DFT results

With revPBE+D3(BJ), we obtain for BiSbTe3 in Cm (remark: doubtful: it includes the strain energy of another functional's geometry) a formation enthalpy of -0.19 eV/atom.
In the lab, unstrained GaN (zincblende, F-43m) shows a band gap of 3.3 eV (0 K). With DFT (PBEsol), we obtain for zinc-blende GaN (+2.4% isotropic strain within the (001) plane) a calculated E_gap of 1.45 eV.
Calculations on Ga2Mn6CN in P4/mmm, no. 123 (ε_[001] = -0.75%, uniaxial) with PET-OMat-S (machine-learned potential) yield a mean atomic volume of 10.8 Å³/atom.
With PBE+D3(BJ), we obtain for a sheet of BiSb3Te6 (+0.5% biaxial strain in its plane) a CBM effective mass of 0.10 mₑ.
With rVV10, we obtain for InSbTe3 in R3m (remark: doubtful: it includes the strain energy of another functional's geometry) a formation enthalpy of -0.15 eV/atom.
With DFT-LDA, we obtain for ScIn4GaN6 in P3m1 (+1.5% biaxial strain in the (0001) plane) a lattice strain perpendicular to the (0001) planes of -1.454 %.
With DFT (PBEsol), we obtain for Ni8Ge5Si3 in Pm, no. 6 (+4.5% shear deformation between [100] and [010]) a calculated E_gap of 0.00 eV.
With GW (G₀W₀@PBE), we obtain for ZnCdMgTe3 in P3m1, no. 156 a calculated lowest direct bandgap of 1.853 eV.
In experiments on unstrained AlLaO3 (rhombohedral perovskite, R-3c), the density is 6.51 g/cm³. Calculations on AlLaO3 in Imma, no. 74 (+3.6% isotropic strain within the (001) plane) with DFT (r2SCAN) yield a length of lattice vector a of 5.548 Å, a cell parameter along the b axis of 7.838 Å, a cell length c of 5.279 Å, a density ρ of 6.189 g/cm^3, a ⟨dNN⟩ of 2.038 Å and a min. O–1NN distance of 1.923 Å.
Calculations on NbBiLi2O6 in Amm2, no. 38 with SevenNet-0 (machine-learned potential) yield a mean atomic volume of 15.6 Å³/atom.
Measurements on TiO2 (I41/amd) find a static permittivity of 31 (anatase, average over directions). Calculations on anatase TiO2 with DFT (PBE) yield a static dielectric constant ε0 of 59.5.
Calculations on Ga3ScN4 in Pm-3m, no. 221 with DFT (PBE) yield a mean atomic volume of 10.3 Å³/atom.
Measurements on Sn (Fd-3m) at ambient pressure find a C44 of 32 GPa (inelastic neutron scattering data). Measurements on Sn (I41/amd) at ambient pressure find a shear modulus of 19 GPa (single crystal). Measurements on Sn (cubic, Fd-3m) at ambient pressure find a C11 of 69 GPa (single crystal). Measurements on Sn (diamond, Fd-3m) at ambient pressure find a C12 of 29 GPa. Measurements on Sn (tetragonal (white tin), I41/amd) at ambient pressure find a Young's modulus of 53 GPa. With PBE+D3(BJ), we obtain for Sn in Fd-3m, no. 227 (8 GPa) a modulus of rigidity (Hill average) of 21.90 GPa, a modulus of elasticity (Hill average) of 59.94 GPa, a C11 of 95.06 GPa, a C12 of 66.36 GPa and a C44 of 29.08 GPa.
With DFT (PBEsol), we obtain for Al3GaO6 in Pm, no. 6 a CBM effective mass of 0.43 mₑ.
With DFT (PBE), we obtain for TiMgCl3 in Cmcm, no. 63 (keeping the MgZrCl3 lattice) a ⟨dNN⟩ of 2.467 Å and an average distance from the Ti site to its 7 nearest neighbors of 2.760 Å.
With DFT (r2SCAN), we obtain for CuPt-ordered Ga2PAs in R3m, no. 160 a density ρ of 4.749 g/cm^3 and a ⟨dNN⟩ of 2.383 Å.
With PET-OMat-S (machine-learned potential), we obtain for SnNiCu2Se4 in I-4, no. 82 (+1% isotropic strain within the (110) plane) a strain energy per atom of 1.196 meV/atom and an average in-plane stress (σxx + σyy)/2 (tensile > 0) of 0.860 GPa.
With DFT (PBEsol), we obtain for GaInS3 in R32, no. 155 a length of lattice vector a of 6.364 Å, a cell length c of 17.04 Å, a density ρ of 4.681 g/cm^3, a ⟨dNN⟩ of 2.474 Å, a min. Ga–1NN distance of 2.420 Å and a maximum distance from Ga to its first-shell neighbors of 2.530 Å.
With WC, we obtain for a freestanding sheet of TaZrMoS6 (keeping the MoZrTaSe6 lattice) a net magnetic moment μ of 0.23 μB per atom.
Calculations on ZrN in P6_3/mmc, no. 194 (initialized in the P63/mmc phase) with LAK yield an electronic DOS in a window of about ±0.2 eV centered on the Fermi energy of 0.272 states/eV per atom and an energy relative to the rock-salt phase of 39.32 meV/atom.
Calculations on SnCdO2 in P4mm, no. 99 (1 GPa) with r2SCAN+D3(BJ) yield a mean atomic volume of 16.2 Å³/atom.
In experiments on PdPb2 (I4/mcm), the Debye temperature is 152 K (calorimetric, low-temperature specific heat). Calculations on PdPb2 in I4/mmm, no. 139 with vdW-DF-C09 yield a θD from elastic constants of 120.9 K.
With r2SCAN+D3(BJ), we obtain for AlAuF4 in Cmmm, no. 65 a mean atomic volume of 13.8 Å³/atom.
Calculations on Mo2S2SeTe in P3m1, no. 156 (+1% biaxial (0001) strain at constant perpendicular cell length) with rVV10 yield a ⟨dNN⟩ of 2.529 Å, a min. Se–1NN distance of 2.582 Å and a maximum distance from Se to its first-shell neighbors of 2.582 Å.
Calculations on GeSc2Se2Te2 in Imm2 with DFT (PBE) yield a mean atomic volume of 26.7 Å³/atom.
With PBE+SOC, we obtain for SrGaSi2 in P4/mmm (at 0.5 GPa) a calculated E_gap of 0.00 eV.
Calculations on TiSnCa2O6 in P4/mmm, no. 123 with rigid-ion Morse (force field) yield a bulk modulus of 167 GPa.
Calculations on CaLi2GeO4 in I-42m, no. 121 (-1.5% biaxial (001) strain at constant perpendicular cell length) with HSE06@PBE yield a calculated E_gap of 6.32 eV.
Calculations on Ni3CoGeSi3 in Pm, no. 6 (+1% isotropic strain within the (010) plane) with MACE-MPA-0 (machine-learned potential) yield a strain energy per atom of 0.891 meV/atom and an average in-plane stress (σxx + σyy)/2 (tensile > 0) of 1.159 GPa.
Measurements on Ag (Fm-3m) find a volume of 17.06 Å³/atom (diffraction). With EAM (force field), we obtain for fcc Ag a mean atomic volume of 17.1 Å³/atom.
With PBEsol+U, we obtain for LaFe3B4O12 in R32 (remark: not the ground state) a net magnetic moment μ of 0.75 μB per atom.
Calculations on 1T-TiSe2 in P-3m1 with PBE+D3(BJ) (remark: without LO-TO splitting) yield a top zone-centre optical mode of 313 1/cm.